Task: estimate the rev-vdW-DF2 result for SnZr3S8 [#44] (at the lattice parameters of Mo3SnS8).
Answer: electronic density of states near the Fermi level (within about 0.4 eV) 0.293 states/eV per atom

Q: What does PBEsol give for In2PAs [#25] ((001) plane strained biaxially by +3%)?
A: The distance from P to its farthest first-shell neighbor is 2.588 Å and the out-of-plane strain normal to (001) is -3.433 %.

Q: What does PBE give for LiNbO3-type TaLiO3 ((0001) plane strained biaxially by -1%)?
A: The ΔE vs. the undeformed cell is 1.808 meV per atom and the average in-plane stress (tensile positive) is -2.366 GPa.

Q: What does PBE+D3 give for HgCd3Se2Te2 [#25]?
A: The cell volume per atom is 32 Å³/atom.

Q: What does optB86b-vdW give for Ni2Pt2GeSi3 [#6] (remark: doubtful: it includes the strain energy of another functional's geometry)?
A: The ΔH_f is -0.5 eV/atom.

Q: What does PBE give for AlIn2GaO6 [R3]?
A: The VRH shear modulus G is 76.18 GPa, the E_Hill is 200.0 GPa, the C11 is 313.4 GPa, the C12 is 153.2 GPa and the C13 is 106.6 GPa.

Task: estimate the PBEsol result for GaSc2N3 [#164] ((0001) plane strained biaxially by -0.5%).
Answer: computed E_gap 0.7 eV

Q: What does PET-MAD-S 1.6+D3(BJ) (machine-learned potential) give for SnPtS4 [C2/m] (+1.5% biaxial strain in the (001) plane)?
A: The cell volume per atom is 21 Å³/atom.

Task: estimate the PBE result for Sn2GeSi5 [#8].
Answer: cell volume per atom 24 Å³/atom

Task: estimate the LDA result for AlW [#67].
Answer: electronic density of states near the Fermi level (within about 0.2 eV) 0.606 states/eV per atom and mean Fermi velocity ⟨v_F⟩ 4.821 10⁵ m/s

Q: What does PBE give for SnZn2GeO6 [#146]?
A: The CBM effective mass is 0.18 mₑ.

Task: estimate the PET-MAD-S 1.6 (machine-learned potential) result for LiNaClBr [#160].
Answer: cell volume per atom 21 Å³/atom

Q: What does PBEsol give for GeSiO4 [#65] (uniaxial [100] strain of -1%)?
A: The ΔE vs. the undeformed cell is 1.506 meV per atom and the σ (uniaxial, tension positive) is -5.107 GPa.

Q: What does r2SCAN give for TaTiCSi [#160] (under 6 GPa)?
A: The cell volume per atom is 13 Å³/atom.

Task: estimate the PBEsol result for 1T-TiSe2 [#164].
Answer: electronic density of states near the Fermi level (within about 0.2 eV) 0.319 states/eV per atom and mean Fermi velocity ⟨v_F⟩ 4.263 10⁵ m/s

Q: What does HSE06@PBE give for MoSeS [#12] ((100) plane strained biaxially by +2%)?
A: The computed direct band gap is 1.870 eV.

Task: estimate the MACE-MPA-0 (machine-learned potential) result for Pb2TiSnO6 [P4mm].
Answer: frequency of the lowest Γ-point optical mode (negative values denote imaginary frequencies) -92.94 1/cm

Q: What does PBEsol give for VWO4 [#65] (uniaxial [100] strain of -3%)?
A: The cell volume per atom is 10 Å³/atom.

Task: estimate the PET-MAD-S 1.6 (machine-learned potential) result for VTa2N3 [#187].
Answer: cell volume per atom 10 Å³/atom

Q: What does PBEsol give for Zr3Si3N8 [#146] (remark: without LO-TO splitting)?
A: The top zone-centre optical mode is 888 1/cm.

Task: estimate the PBE+D3(BJ) result for AuGaCl4 [C2/m].
Answer: CBM effective mass 0.44 mₑ

Task: estimate the GFN1-xTB (tight binding) result for Ge2Sn3Si3 [#160] (under 1 GPa).
Answer: cell volume per atom 26 Å³/atom

Q: What does LDA give for TaSi [#194] (under 3 GPa) (remark: doubtful)?
A: The mean Fermi velocity ⟨v_F⟩ is 3.907 10⁵ m/s.

Task: estimate the vdW-DF-cx result for ZnGeN2 [P-6m2].
Answer: cell volume per atom 13 Å³/atom
Measurements on ZnGeN2 (Pna21) find a volume of 11.40 Å³/atom (diffraction).